DFT results

| Compound | Space group | System | Theory | Remark | Result | expt. |
|---|---|---|---|---|---|---|
| PtRu | No. 123 | point defect Pd(Pt), doped with 12.5% palladium and biaxially strained by -1.6% in the (001) plane | LDA (VWN) | - | mean density of states in a window of roughly ±0.4 eV centred on EF 1.285 states/eV per atom | - |
| alpha-GeSe | Pnma | sheet, 2 layers | DFT-PBEsol | - | ionization energy 4.58 eV | GeSe (orthorhombic layered, Pnma): ionisation energy = 5.48 eV (XPS) |
| HfTiO4 | P21 | - | DFT-PBEsol | - | formation energy per atom -3.28 eV/atom | HfTiO4 (orthorhombic alpha-PbO2 type, disordered, Pbcn): formation enthalpy = -2034 kJ/mol (powder, 298 K, oxide-melt solution calorimetry with tabulated oxide enthalpies) |
| Zr2SnGeO8 | Immm | - | SCAN | doubtful: it includes the strain energy of another functional's geometry | formation energy per atom -2.77 eV/atom | - |
| BiS3Sb | No. 12 | - | r2SCAN+D3(BJ) | - | a 14.39 Å; b 3.857 Å; c 9.370 Å; crystal density 5.489 g/cm³; mean NN distance 2.540 Å; lattice parameter β (conventional cell) 96.58 ° | - |
| BiBr6In | - | nanosheet, at an in-plane biaxial strain of +2.4% | DFT-PBEsol | - | CBM depth below vacuum 4.24 eV | - |
| alpha-quartz O2Si (0001) | - | thickness t = 10.9 Å | DFT-r2SCAN | - | CBM depth below vacuum 4.25 eV | O2Si (amorphous): electron affinity = 0.9 eV (298 K) |
| Sn2Si4C3Ge3 | Cm | - | DFT-r2SCAN | - | average distance from Sn to its 2 nearest neighbors 2.208 Å | - |